Within LCBOP (force field), a 2D sheet of carbon (+4.8% uniaxial strain in its plane, at right angles to a shortest lattice vector, other dimensions held) (remark: without LO-TO splitting) is found to have a highest-frequency Γ mode without LO–TO splitting of 1452 cm^-1.
MgSr in Pm-3m, no. 221 (on the lattice of SrCd) was studied in PBEsol (remark: without LO-TO splitting), where its highest-frequency Γ mode without LO–TO splitting equals 199 cm^-1.
A sheet of MoW2Te6 was studied in PET-OMAD-S (machine-learned potential) (remark: without LO-TO splitting), where its highest-frequency Γ mode without LO–TO splitting equals 283 cm^-1.
AlIn3SbN3 in Pmm2, no. 25 was studied in PET-MAD-S 1.6 (machine-learned potential) (remark: without LO-TO splitting), where its highest-frequency Γ mode without LO–TO splitting equals 583 cm^-1.
1T-HfS2 in P-3m1 was studied in PBE+D3(BJ) (remark: without LO-TO splitting), where its highest-frequency Γ mode without LO–TO splitting equals 331 cm^-1. Experiment gives it a highest zone-centre phonon of 337.4 cm⁻¹ (1T, single crystal, 300 K, Raman scattering).
Within PBE+D3(BJ), α-zirconium nitride bromide (remark: without LO-TO splitting) is found to have a highest-frequency Γ mode without LO–TO splitting of 644 cm^-1.
titanium in P6/mmm, no. 191 was studied in GFN1-xTB (tight binding) (remark: without LO-TO splitting), where its highest-frequency Γ mode without LO–TO splitting equals 281 cm^-1.
Within EAM (force field), C11b Ni2Ta (remark: doubtful: it relaxed to a cell whose proportions differ from the given one's by over 8%; without LO-TO splitting) is found to have a highest-frequency Γ mode without LO–TO splitting of 245 cm^-1.
MoTiN2 in P-3m1, no. 164 was studied in PBEsol (remark: without LO-TO splitting), where its highest-frequency Γ mode without LO–TO splitting equals 622 cm^-1.
Within PBEsol, titanium monosilicide in Cmmm, no. 65 (+1.6% biaxial strain in the (010) plane) (remark: without LO-TO splitting) is found to have a highest-frequency Γ mode without LO–TO splitting of 350 cm^-1.
Within PET-OMat-S (machine-learned potential), a 2D sheet of gallium(III) antimonide (remark: without LO-TO splitting) is found to have a highest-frequency Γ mode without LO–TO splitting of 236 cm^-1.
delta2-molybdenum mononitride was studied in optB88-vdW (remark: without LO-TO splitting), where its highest-frequency Γ mode without LO–TO splitting equals 608 cm^-1.
ordered Cd0.5Zn0.5Se0.5Te0.5 in Pmm2, no. 25 was studied in SevenNet-l3i5+D3(BJ) (machine-learned potential) (remark: without LO-TO splitting), where its highest-frequency Γ mode without LO–TO splitting equals 194 cm^-1.
Within MACE-MPA-0 (machine-learned potential), Zn5STe4 in R3m (remark: without LO-TO splitting) is found to have a highest-frequency Γ mode without LO–TO splitting of 273 cm^-1.
Within MACE-MPA-0 (machine-learned potential), WHfO5 in Pm, no. 6 (remark: without LO-TO splitting) is found to have a highest-frequency Γ mode without LO–TO splitting of 836 cm^-1.
Within Tersoff (force field), 4H-germanium (-4.5% biaxial strain in the (0001) plane) (remark: without LO-TO splitting) is found to have a highest-frequency Γ mode without LO–TO splitting of 369 cm^-1. As measured, unstrained Ge (diamond, Fd-3m) has a highest zone-centre phonon of 300.7 cm⁻¹ (single crystal, 298 K, Raman scattering).
AlAg in P-6m2, no. 187 was studied in PBEsol (remark: without LO-TO splitting), where its highest-frequency Γ mode without LO–TO splitting equals 262 cm^-1.
Within SevenNet-l3i5 (machine-learned potential), Sn2HfBa3O9 in P-3m1, no. 164 (remark: without LO-TO splitting) is found to have a highest-frequency Γ mode without LO–TO splitting of 751 cm^-1.
Pb2Mo in I4/mmm, no. 139 was studied in PBEsol (remark: without LO-TO splitting), where its highest-frequency Γ mode without LO–TO splitting equals 150 cm^-1.
Within PET-OMAD-S (machine-learned potential), a 2D sheet of molybdenum(IV) selenide (on the lattice of MoS2) (remark: without LO-TO splitting) is found to have a highest-frequency Γ mode without LO–TO splitting of 361 cm^-1.
Within SevenNet-l3i5 (machine-learned potential), ordered Ga0.75Al0.25Sb0.5As0.5 in P-4m2, no. 115 (remark: without LO-TO splitting) is found to have a highest-frequency Γ mode without LO–TO splitting of 323 cm^-1.
Within PBEsol, wurtzite CdSe in P63mc (remark: without LO-TO splitting) is found to have a highest-frequency Γ mode without LO–TO splitting of 184 cm^-1.
Within rev-vdW-DF2, SnPbBr6 in P312, no. 149 (remark: without LO-TO splitting) is found to have a highest-frequency Γ mode without LO–TO splitting of 194 cm^-1.
zincblende copper monochloride in F-43m, no. 216 was studied in PBEsol (remark: without LO-TO splitting), where its highest-frequency Γ mode without LO–TO splitting equals 170 cm^-1. In the lab, it shows a highest zone-centre phonon of 166 cm⁻¹ (4.2 K, inelastic neutron scattering).